MACE-MPA-0 (machine-learned potential) run on AgBr5INa2Y [P1] finished: mean atomic volume = 35.0 Å³/atom
DFT (r2SCAN) run on ordered AgI0.5Cl0.5 [P4/mmm] finished: mean atomic volume = 25.2 Å³/atom
r²SCAN+rVV10 run on KTlCl4 [I41/a] finished: mean atomic volume = 29.5 Å³/atom; vs measured: volume = 30.33 Å³/atom (diffraction)
DFT (PBEsol) run on magnesium copper cadmium selenide MgCuCd2Se4 [I-42m] finished: mean atomic volume = 25.4 Å³/atom
PET-OMat-S (machine-learned potential) run on TaV3Rh4 intermetallic [I4/mmm] finished: mean atomic volume = 14.3 Å³/atom
DFT (r2SCAN) run on Mn2Nb5 [R-3m] finished: mean atomic volume = 15.8 Å³/atom
hybrid DFT (HSE06) run on Hf3Au2 intermetallic [I4/mmm] finished: mean atomic volume = 20.3 Å³/atom
hybrid DFT (HSE06) run on ZnCd3S2Se2 [R3m] finished: mean atomic volume = 20.6 Å³/atom
hybrid DFT (HSE06) run on Fe2GeMn4Si [P-4m2], at 8 GPa (remark: doubtful: the run may have ended in a false, metastable or unconverged electronic or spin state) finished: mean atomic volume = 13.4 Å³/atom
MACE-MPA-0 (machine-learned potential) run on rubidium manganese bromide Rb2MnBr4 [I4/mmm] (remark: not the ground state) finished: mean atomic volume = 36.3 Å³/atom
DFT (PBEsol) run on In2Sn intermetallic [P63/mmc] finished: mean atomic volume = 26.1 Å³/atom
HSEsol run on AuAl intermetallic [P4/nmm] finished: mean atomic volume = 16.2 Å³/atom
DFT (r2SCAN) run on Hf6NiGe2 [P-62m], +1% uniaxial strain along [0001] finished: mean atomic volume = 19.0 Å³/atom
SG4 run on indium gallium aluminum phosphide In2Ga3AlP6 [P-4m2] finished: mean atomic volume = 21.7 Å³/atom
r²SCAN+rVV10 run on ordered Hf0.5Zr0.5Mg5 [C2/m] finished: mean atomic volume = 21.8 Å³/atom
DFT (PBEsol) run on calcium nickel silicide CaNiSi [P4/nmm] finished: mean atomic volume = 18.0 Å³/atom